As measured, unstrained GdScO3 (Pnma) has a volume of 12.47 Å³/atom (diffraction). According to SevenNet-0 (machine-learned potential), orthorhombic GdScO3 (space group Pnma) (-1% biaxial strain in the (001) plane) has a cell volume per atom of 12.7 Å^3/atom.
At the PET-OMat-S (machine-learned potential) level, orthorhombic Pb2TiHfO6 (space group Pmm2) (-1% biaxial strain in the (001) plane) shows a cell volume per atom of 13.9 Å^3/atom.
In experiments on In2Te3 (F-43m), the volume is 35.18 Å³/atom (diffraction). According to LDA, Bi2Te3-type In2Te3 has a cell volume per atom of 29.1 Å^3/atom.
In the lab, Ca4PtO6 (R-3c) shows a volume of 12.87 Å³/atom (296 K, diffraction). At the PBE level, Ca4PtO6 (space group R-3c) shows a cell volume per atom of 13.2 Å^3/atom.
At the PET-MAD-S 1.6 (machine-learned potential) level, tetragonal SrAl2PbO6 (space group P4/mmm) (at 2 GPa) shows a cell volume per atom of 10.4 Å^3/atom.
When unstrained AuSn4 (Aea2) is measured, the volume is 24.84 Å³/atom (diffraction). According to PET-MAD-S 1.6 (machine-learned potential), eta-AuSn4 (space group Ccce) (-2.4% biaxial strain in the (100) plane) has a cell volume per atom of 25.0 Å^3/atom.
Experimentally, unstrained SiS2 (I-42d) has a volume of 21.34 Å³/atom (diffraction). At the PBE level, tetragonal SiS2 (-0.8% biaxial strain in the (001) plane) shows a cell volume per atom of 22.9 Å^3/atom.
According to r2SCAN, orthorhombic LaNiGa2 (space group Cmmm) has a cell volume per atom of 19.7 Å^3/atom.
As measured, LuTaO4 (P2/c) has a volume of 11.92 Å³/atom (diffraction). At the SevenNet-0 (machine-learned potential) level, orthorhombic LuTaO4 (space group Cmmm) shows a cell volume per atom of 13.0 Å^3/atom.
At the MACE-MPA-0 (machine-learned potential) level, Re3Ir5 (space group Pmm2) shows a cell volume per atom of 14.6 Å^3/atom.
According to LDA, CsCl-type CoAl has a cell volume per atom of 11.0 Å^3/atom.
At the MACE-MPA-0 (machine-learned potential) level, monoclinic Na2InCrO4 (space group C2/m) (+0.75% biaxial strain in the (001) plane) shows a cell volume per atom of 12.1 Å^3/atom.